When TiSSe (space group P3m1) is calculated with PBE+D3(BJ), the electronic density of states near the Fermi level (within about 0.2 eV) is 0.255 states/eV per atom, the ⟨vF⟩ is 3.666 10⁵ m/s, the VRH shear modulus G is 31.06 GPa, the Young's modulus E in the Hill approximation is 74.88 GPa, the elastic stiffness c11 is 125.5 GPa and the elastic stiffness c12 is 26.62 GPa. We ran DFT-PBE on CuS (space group P42/mmc) and found that its electronic density of states near the Fermi level (within about 0.2 eV) is 0.399 states/eV per atom and its ⟨vF⟩ is 6.119 10⁵ m/s. When cubic V4CN3 (space group Pm-3m) (-3.6% uniaxial strain along [001]) is calculated with DFT-PBE, the electronic density of states near the Fermi level (within about 0.2 eV) is 0.733 states/eV per atom. When β1-Ni3Si is calculated with LAK (remark: doubtful), the electronic density of states near the Fermi level (within about 0.2 eV) is 0.516 states/eV per atom. When hexagonal YLiSi (yttrium lithium silicide) (space group P-62m) is calculated with DFT (LDA) (remark: doubtful), the electronic density of states near the Fermi level (within about 0.2 eV) is 0.106 states/eV per atom. When orthorhombic intermetallic TiWCu2 (space group Pmm2) (on the lattice of TiTaCu2) is calculated with DFT-PBE, the electronic density of states near the Fermi level (within about 0.2 eV) is 0.849 states/eV per atom and the ⟨vF⟩ is 3.553 10⁵ m/s. We ran DFT-r2SCAN on Heusler Ni2MnSb (space group Fm-3m) and found that its electronic density of states near the Fermi level (within about 0.2 eV) is 0.482 states/eV per atom, its ⟨vF⟩ is 5.016 10⁵ m/s, its spin polarization around the Fermi energy is -14.54 % and its maximum site-projected spin moment is 3.732 μ_B. When beta-Cr2N is calculated with r2SCAN+rVV10, the electronic density of states near the Fermi level (within about 0.2 eV) is 0.954 states/eV per atom. We ran DFT-PBE on rhombohedral Zr6CN3 (space group R3) (-1.5% biaxial strain in the (0001) plane) and found that its electronic density of states near the Fermi level (within about 0.2 eV) is 0.618 states/eV per atom, its E(ε) − E(0) is 8.329 meV/atom and its half-trace of the in-plane stress tensor (compression negative) is -6.083 GPa. When HfTiGe2 (space group Amm2) is calculated with DFT-PBEsol, the electronic density of states near the Fermi level (within about 0.2 eV) is 0.448 states/eV per atom and the ⟨vF⟩ is 4.077 10⁵ m/s. We ran r2SCAN+rVV10 on hexagonal WHfSe2Te2 (space group P-6m2) and found that its electronic density of states near the Fermi level (within about 0.2 eV) is 0.267 states/eV per atom. We ran DFT (LDA) on Be (space group P63/mmc) (remark: doubtful) and found that its electronic density of states near the Fermi level (within about 0.2 eV) is 0.058 states/eV per atom. When orthorhombic Hf2ZrTi2N5 (hafnium zirconium titanium nitride) (space group Imm2) (+1% biaxial strain in the (001) plane) is calculated with vdW-DF-cx, the electronic density of states near the Fermi level (within about 0.2 eV) is 0.362 states/eV per atom, the E(ε) − E(0) is 3.652 meV/atom and the half-trace of the in-plane stress tensor (compression negative) is 5.075 GPa. When cubic intermetallic Ni2ReSn (space group Fm-3m) is calculated with DFT-PBE, the electronic density of states near the Fermi level (within about 0.2 eV) is 0.975 states/eV per atom, the ⟨vF⟩ is 2.444 10⁵ m/s, the spin polarization around the Fermi energy is -9.52 % and the maximum site-projected spin moment is 1.099 μ_B. We ran DFT-PBE on tetragonal BaFe2PBi (space group I4mm) and found that its electronic density of states near the Fermi level (within about 0.2 eV) is 0.792 states/eV per atom, its spin polarization around the Fermi energy is -35.50 % and its maximum site-projected spin moment is 0.365 μ_B. When PtNi3Si4 (space group Pm) (-1% biaxial strain in the (001) plane) is calculated with revPBE, the electronic density of states near the Fermi level (within about 0.2 eV) is 0.308 states/eV per atom, the E(ε) − E(0) is 2.451 meV/atom and the half-trace of the in-plane stress tensor (compression negative) is -2.916 GPa. We ran DFT-PBEsol on tetragonal Rb2PdAgF6 (rubidium palladium silver fluoride) (space group I4/mmm) (-3% uniaxial strain along [001], other dimensions held) and found that its electronic density of states near the Fermi level (within about 0.2 eV) is 0.369 states/eV per atom, its E(ε) − E(0) is 4.242 meV/atom and its axial stress under uniaxial loading (tensile positive) is -3.227 GPa. When orthorhombic intermetallic Pd2MnPt3Ni2 (space group Cmmm) (on the lattice of Fe2MnPt3Ni2) is calculated with DFT-PBEsol, the electronic density of states near the Fermi level (within about 0.2 eV) is 1.352 states/eV per atom, the spin polarization around the Fermi energy is -12.98 % and the maximum site-projected spin moment is 3.288 μ_B. When orthorhombic intermetallic TaMo (space group Cmmm) is calculated with DFT-PBE, the electronic density of states near the Fermi level (within about 0.2 eV) is 0.719 states/eV per atom and the ⟨vF⟩ is 6.545 10⁵ m/s. We ran DFT-PBEsol on L12 Fe3Ga (-1.5% biaxial strain in the (001) plane) and found that its electronic density of states near the Fermi level (within about 0.2 eV) is 0.530 states/eV per atom, its ⟨vF⟩ is 2.654 10⁵ m/s, its spin polarization around the Fermi energy is -11.36 %, its maximum site-projected spin moment is 2.303 μ_B, its E(ε) − E(0) is 2.423 meV/atom and its half-trace of the in-plane stress tensor (compression negative) is -2.272 GPa. Experimentally, unstrained Fe3Ga (Fm-3m) has an ordered moment of 2.5 μB (for Fe). We ran DFT (LDA) on tetragonal YCu2Ge2 (yttrium copper germanide) (space group I4/mmm) and found that its electronic density of states near the Fermi level (within about 0.2 eV) is 0.223 states/eV per atom. We ran PBE+D3(BJ) on trigonal HfZrVS6 (hafnium zirconium vanadium sulfide) (space group P3m1) (on the lattice of HfZrVSe6) and found that its electronic density of states near the Fermi level (within about 0.2 eV) is 0.360 states/eV per atom, its spin polarization around the Fermi energy is 91.38 % and its maximum site-projected spin moment is 1.227 μ_B. We ran revTPSS on monoclinic intermetallic SrMg2Al2 (space group Cm) and found that its electronic density of states near the Fermi level (within about 0.2 eV) is 0.415 states/eV per atom. When orthorhombic intermetallic FeCoNi (space group Imm2) (+3% uniaxial strain along [010]) is calculated with DFT (LDA) (remark: doubtful), the electronic density of states near the Fermi level (within about 0.2 eV) is 1.514 states/eV per atom and the spin polarization around the Fermi energy is -19.60 %.